First-principles data

Pt2CuS4 (P2/m), cadmium dopant on a copper site, site fraction 1/4 by r2SCAN meta-GGA → cell length a 6.284 angstrom, unit cell dimension b 6.987 angstrom, c lattice constant 6.586 angstrom, doped-site bond distance d_avg, averaged over the 4 nearest neighbours 2.523 angstrom, change in average atomic volume 3.195 %
CaTi2O4 (Cmcm) by r2SCAN meta-GGA → cell length a 3.071 angstrom, unit cell dimension b 9.705 angstrom, c lattice constant 10.03 angstrom; vs measured: a = 9.718, b = 9.96, c = 3.14 Å (orthorhombic CaTi2O4 type (Bbmm), Bbmm setting, single crystal X-ray diffraction, on the paper's own axes)
Co3CuAl2 (P4mm) by r2SCAN meta-GGA → cell length a 2.863 angstrom, c lattice constant 8.537 angstrom, mass per unit volume 6.986 g/cc, avg. NN distance rNN 2.436 angstrom, shortest interatomic distance 2.391 angstrom
L12 FePt3 (Pm-3m), Pb substituting for Pt, 1 in 24 by r2SCAN meta-GGA (remark: not the ground state) → cell length a 3.913 angstrom, doped-site bond distance d_avg, averaged over the 12 nearest neighbours 2.836 angstrom, change in average atomic volume 1.811 %